According to r2SCAN+rVV10, scheelite-type ZnCaF4 has a magnetization M of 0.00 μB per atom.
At the r2SCAN+U level, rock-salt MnO (Fm-3m) shows a crystallographic density Dx of 5.36 g/cm^3 and an energy relative to competing phases of 6 meV per atom. Experiment gives MnO (Fm-3m) a density of 5.36 g/cm³ (manganosite).
At the DFT (LDA) level, cubic perovskite PbGeO3 shows a calculated energy gap of 0.00 eV. As measured, PbGeO3 (phase not stated) has an optical gap of 3.94 eV (powder, nanostructure, flower-like microstructures of nanorods 100-300 nm wide, optical absorption edge).
According to DFT-HSE06, AuLi3O3 (C2/m) has a calculated lowest direct bandgap of 3.87 eV, a crystallographic density Dx of 6.00 g/cm^3 and an energy relative to competing phases of 7 meV per atom. In experiments on AuLi3O3 (P42/mnm), the density is 5.93 g/cm³ (powder, from unit cell).
According to DFT-r2SCAN, Cm3NiPd2 (Pnma) has a crystallographic density Dx of 12.60 g/cm^3, an energy relative to competing phases of 11 meV per atom, an atomization energy per atom of 4.67 eV/atom and a total DOS at the Fermi energy of 0.62 per eV per atom.
According to DFT-HSE06, BeNaP (P6_3/mmc) has a calculated energy gap of 2.19 eV.
At the r2SCAN+rVV10 level, NiRb2C2 (P-3m1) shows a volume per atom of 24.2 Å³/atom.
At the r2SCAN+rVV10 level, Ni5Ta3Se (P4/nmm) shows a crystallographic density Dx of 12.02 g/cm^3, an energy relative to competing phases of 98 meV per atom, an atomization energy per atom of 6.14 eV/atom and a total DOS at the Fermi energy of 0.55 per eV per atom.
At the DFT-r2SCAN level, Mo3KS3 (P6_3/m) shows a calculated energy gap of 0.00 eV.
According to DFT-r2SCAN, Mn2Sr3As2Te2 (R-3m) has a volume per atom of 29.4 Å³/atom.
At the DFT-r2SCAN level, 4H-SiC shows a volume per atom of 10.3 Å³/atom. In experiments on SiC (R3m), the volume is 10.35 Å³/atom (diffraction).
At the r2SCAN with independent particles and HSE06's gap, where absorption reaches 1 per μm level, BaHgC2O6 (P2_1/c) (gap: HSE06, wavelength: 589, thickness: 500) (remark: by direct transitions alone, 0.47 eV above the indirect gap) shows an optical absorption edge taken at α = 1 μm⁻¹ of 5.28 eV.
At the r2SCAN+D4 level, NbLaSe2Br5 (F222) shows a magnetization M of 0.00 μB per atom.
According to DFT-HSE06, PbPdF6 (R-3) has a calculated lowest direct bandgap of 3.63 eV.
According to DFT-HSE06, TaRbO3 (P4mm) has a calculated lowest direct bandgap of 4.87 eV.
At the r2SCAN+rVV10 level, Hg2Au5P6 (C2/m) shows a shear modulus G of 28 GPa and a Young modulus of 76 GPa.
According to DFT-HSE06, IrTeBr (C2/m) has a calculated lowest direct bandgap of 1.50 eV.
At the DFT-r2SCAN level, CaLi2Na2P2 (R-3m) shows a crystallographic density Dx of 1.97 g/cm^3, an energy relative to competing phases of 25 meV per atom and an atomization energy per atom of 2.84 eV/atom.
According to DFT-r2SCAN, NiMnGe (P-62m) has an enthalpy of formation of -0.33 eV/atom.
According to DFT-r2SCAN, Ni3SiH (P4/mbm) has a bulk elastic modulus of 216 GPa.
At the DFT-PBE level, inverse perovskite Ba3PbO (Pm-3m) shows an enthalpy of formation of -1.39 eV/atom.
According to DFT-PBE, AlF3 (Fd-3m) has a crystallographic density Dx of 2.40 g/cm^3, an energy relative to competing phases of -3518 meV per atom and an atomization energy per atom of 5.25 eV/atom. As measured, AlF3 (R-3c) has a density of 3.07 g/cm³ (288 to 298 K) and a cohesive energy of 510 kcal/mol (298 K).
According to PBEsol+DMFT at 600 K, paramagnetic, WNiRbCl6 (Pmma) (double counting: following, kelvin: 600) has a DMFT spectral gap in the paramagnetic state of 0.0 eV, a DMFT quasiparticle mass enhancement m*/mb of 1.0, a Sommerfeld coefficient γ per formula unit from DMFT of 3.5 mJ/(mol K²), a maximum single-axis long-lived local moment of the paramagnetic phase from DMFT of 1.9 μ_B and a highest DMFT-calculated instantaneous local moment along the quantization axis of 1.91 μ_B.
According to DFT-r2SCAN, Fe3Cu4K4S8 (I222) has a calculated energy gap of 0.90 eV.